DFT results

Task: estimate the DFT (PBEsol) result for Bi1 U1 (space group Fm-3m).
Answer: electronic DOS in a window of about ±0.4 eV centered on the Fermi energy 3.508 states/eV per atom, spin polarization around the Fermi energy 87.48 % and largest local magnetic moment (spin contribution) 2.385 μ_B
Experimentally, Bi1 U1 (Fm-3m) has an ordered moment of 3 μB (for U).

Q: What does r2SCAN meta-GGA give for Mn1 Te4 Ti1 (space group P-3m1)?
A: The electronic DOS in a window of about ±0.4 eV centered on the Fermi energy is 0.461 states/eV per atom, the spin polarization around the Fermi energy is 44.66 % and the largest local magnetic moment (spin contribution) is 3.627 μ_B.